Computed values

triclinic RuP3 (P-1, triclinic) was studied in r2SCAN meta-GGA, where its shear modulus equals 128 GPa and its Young's modulus equals 308 GPa.

Within r2SCAN+rVV10, tetragonal CuIn3P2S2 (P-4m2, tetragonal) is found to have a shear modulus of 29 GPa and a Young's modulus of 77 GPa.

orthorhombic Sr2Cu2O5 (Pna21, orthorhombic) was studied in r2SCAN+U+rVV10, where its shear modulus equals 25 GPa and its Young's modulus equals 65 GPa.

Within r2SCAN meta-GGA, dhcp La (P63/mmc, hexagonal) is found to have a shear modulus of 12 GPa and a Young's modulus of 31 GPa. Experiment gives it a shear modulus of 14.3 GPa (α, dhcp) and a Young's modulus of 39 GPa (polycrystal, 298 K, as-cast ingot with voids and Si impurity, tensile test).

Within r2SCAN meta-GGA, cubic ZnSc2O4 (Fd-3m, cubic) is found to have a shear modulus of 80 GPa and a Young's modulus of 207 GPa.

SrTi2O5 (Cmcm) was studied in r2SCAN+U, where its shear modulus equals 58 GPa and its Young's modulus equals 155 GPa.

rhombohedral MgHfO3 (R3c, rhombohedral) was studied in r2SCAN meta-GGA, where its shear modulus equals 98 GPa and its Young's modulus equals 247 GPa.

Ho3ScO6 (R-3) was studied in r2SCAN meta-GGA, where its shear modulus equals 71 GPa and its Young's modulus equals 186 GPa.

A15 Ti3Hg was studied in r2SCAN meta-GGA, where its shear modulus equals 77 GPa and its Young's modulus equals 191 GPa.

monoclinic Ba2VO4 (P21/c, monoclinic) was studied in r2SCAN meta-GGA, where its shear modulus equals 33 GPa and its Young's modulus equals 85 GPa.

rhombohedral LiMgH3 (R3c, rhombohedral) was studied in r2SCAN meta-GGA, where its shear modulus equals 35 GPa and its Young's modulus equals 83 GPa.

Within r2SCAN meta-GGA, tetragonal Fe3Ni4Ga (I4/mmm, tetragonal) is found to have a shear modulus of 80 GPa and a Young's modulus of 210 GPa.

Within r2SCAN meta-GGA, trigonal KLiTiF6 (P312, trigonal) is found to have a shear modulus of 15 GPa and a Young's modulus of 38 GPa.

Within r2SCAN+rVV10, Sr2BN2F (Pnma) is found to have a shear modulus of 21 GPa and a Young's modulus of 57 GPa.

orthorhombic Ba3FeO5 (Pnma, orthorhombic) was studied in r2SCAN+U, where its shear modulus equals 29 GPa and its Young's modulus equals 76 GPa.

Within r2SCAN meta-GGA, triclinic CsHPO3F (P-1, triclinic) is found to have a shear modulus of 6 GPa and a Young's modulus of 17 GPa.

Within r2SCAN meta-GGA, Ra4Ta4O11 (P4/mmm) is found to have a shear modulus of 93 GPa and a Young's modulus of 236 GPa.

Within r2SCAN meta-GGA, monoclinic Ca3SiBr2 (C2/m, monoclinic) is found to have a shear modulus of 16 GPa and a Young's modulus of 41 GPa.

Within r2SCAN meta-GGA, hexagonal PdNb3S6 (P6322, hexagonal) is found to have a shear modulus of 30 GPa and a Young's modulus of 81 GPa.

Within r2SCAN meta-GGA, trigonal BaBe2(PO4)2 (P-3m1, trigonal) is found to have a shear modulus of 49 GPa and a Young's modulus of 125 GPa.

monoclinic Ba3Ge4P6 (P21/m, monoclinic) was studied in r2SCAN meta-GGA, where its shear modulus equals 29 GPa and its Young's modulus equals 73.8 GPa.

Within r2SCAN meta-GGA, antifluorite Mg2Sn is found to have a shear modulus of 36.5 GPa and a Young's modulus of 86.7 GPa. When it is measured, the shear modulus is 34.2 GPa (single crystal, isotropic average of measured single-crystal elastic constants).

tetragonal CaPbSe2 (P4/mmm, tetragonal) was studied in r2SCAN+rVV10, where its shear modulus equals 31 GPa and its Young's modulus equals 79 GPa.

YBCO-124 (Ba2YCu4O8) was studied in r2SCAN meta-GGA, where its shear modulus equals 51 GPa and its Young's modulus equals 133 GPa.